At the a Pourbaix diagram (r2SCAN, with tabulated energies of ions and oxides) level, Pd13B2 (space group P-1) (pH: 7) shows a Pourbaix decomposition energy at pH 7 and 0 V of 0.23 eV atom⁻¹, a fraction of non-O, non-H atoms dissolved or released as gas at pH 7 and 0 V of 13 % and a volume ratio of oxygen-containing solid products to the parent phase at pH 7 and 0 V of 0.0.
At the a Pourbaix diagram (r2SCAN, with tabulated energies of ions and oxides) level, Y3Ni19B10 (space group C2/m) (pH: 7) shows a Pourbaix decomposition energy at pH 7 and 0 V of 1.10 eV atom⁻¹, a fraction of non-O, non-H atoms dissolved or released as gas at pH 7 and 0 V of 41 % and a volume ratio of oxygen-containing solid products to the parent phase at pH 7 and 0 V of 0.0.